First-principles data

Mo3NbS8 (P-6m2), -1.5% biaxial strain in the (0001) plane; PBE+D3(BJ); ε⊥ (normal to the (0001) plane) 0.480 %
rocksalt lithium chloride, -1% biaxial strain in the (001) plane; LDA; ε∞ (isotropic average) 3.120; direction-averaged n(0) 1.766; extraordinary minus ordinary refractive index 0.003; vs lab value: unstrained LiCl (Fm-3m): electronic permittivity 2.7 (table mostly at 300 K); unstrained LiCl (rocksalt, Fm-3m): refractive index 1.66 (single crystal)
AgCuIn2Se2S2 (P-4); PBE; cell volume per atom 25 Å³/atom
PtS8SnZr2 (C2/m), C2/m order with 67% unlike pairs; PBE; lattice parameter along the a axis 12.28 Å; lattice parameter b 7.374 Å; lattice parameter c 7.342 Å; ρ 4.479 g/cm³; mean nearest-neighbor separation 2.483 Å
FeNiSn2 (P6/mmm), at 6 GPa; PBE; net spin moment 0.4 μB/atom
ScTaO4 (Cmmm), +1.6% biaxial strain in the (001) plane; MACE-MPA-0+D3(BJ) (machine-learned potential); E(ε) − E(0) 6.749 meV/atom; average in-plane normal stress (+ tensile, − compressive) 5.513 GPa
BiCuO2 (R-3m); PBE; cell volume per atom 14 Å³/atom
zincblende GeSi (F-43m), +2.4% biaxial strain in the (110) plane; PBEsol; ρ 3.794 g/cm³; mean nearest-neighbor separation 2.415 Å; distance from silicon to the closest atom in its first coordination shell 2.415 Å; longest Si–X distance (X = first-shell neighbor) 2.443 Å; ε⊥ (normal to the (110) plane) -0.992 %
Ru2Rh (Cmcm), -3% biaxial strain in the (100) plane; PET-OMAD-S (machine-learned potential); E(ε) − E(0) 51.37 meV/atom; average in-plane normal stress (+ tensile, − compressive) -21.16 GPa
Co6Nb7 μ phase, -1.5% biaxial strain in the (0001) plane; LDA; density of states within about 0.4 eV of the Fermi energy 1.134 states/eV per atom
GaInN3Y (P3m1); HSE06; calculated Eg (direct) 2.548 eV
cinnabar-phase cadmium telluride, +1.5% biaxial strain in the (0001) plane; PBE+D3(BJ); cell volume per atom 31 Å³/atom; vs lab value: unstrained CdTe (F-43m): volume 34.01 Å³/atom (diffraction)
CsCl-type cesium bromide; PBEsol; Hill-averaged Poisson ratio 0.250; longitudinal sound speed in the polycrystalline material 2.485 km/s; vt (polycrystal) 1.434 km/s; Debye temperature ΘD from the average sound velocity 140.6 K; vs lab value: Poisson's ratio 0.26 (cubic, 293 K, polycrystalline average calculated from single-crystal elastic data), longitudinal speed of sound 2.491 km/s (CsCl type, single crystal, 286 K, Hill average of single-crystal constants, ultrasonic pulse), transverse speed of sound 1.413 km/s (CsCl type, single crystal, 286 K, Hill average of single-crystal constants, ultrasonic pulse), Debye temperature 144 K (calorimetric, approximate high-temperature limit)
MgSe2Sn (P4/mmm); PBE; cell volume per atom 25 Å³/atom
I6PbSnTl2 (P4/mmm); HSE06@PBE; calculated VBM–CBM gap 1.2 eV
Ag3In3Y2 (P-6m2); LDA; density of states within about 0.2 eV of the Fermi energy 0.535 states/eV per atom
Ag3IrO5V (P1); r²SCAN; net spin moment 0.0 μB/atom
Fe4Ni (Fmmm); EAM (force field); bulk modulus 159 GPa; vs lab value: Fe0.8Ni0.2 (alloy, ε (hcp), P63/mmc): bulk modulus 171.8 GPa (high-pressure phase, extrapolated to zero pressure, diamond-anvil XRD)
GeSi3W2 (Amm2), +3% biaxial strain in the (100) plane, other dimensions held; PBEsol; mean nearest-neighbor separation 2.637 Å; distance from tungsten to the closest atom in its first coordination shell 2.620 Å; longest W–X distance (X = first-shell neighbor) 2.810 Å
Nd2Co12P7 (P-6); PBE; formation energy per atom -0.8 eV per atom
Au3Ni3Sn2 (P-6m2); MACE-MPA-0 (machine-learned potential); lowest optical phonon frequency at Γ (imaginary shown as negative) 34.62 1/cm
BiBr8Nb (C2/m); LDA; cell volume per atom 28 Å³/atom
InTe3V (P3m1), -1% biaxial strain in the (0001) plane; PBE+D3(BJ); cell volume per atom 29 Å³/atom
As2BGa (P-6m2); rev-vdW-DF2; formation energy per atom 0.7 eV per atom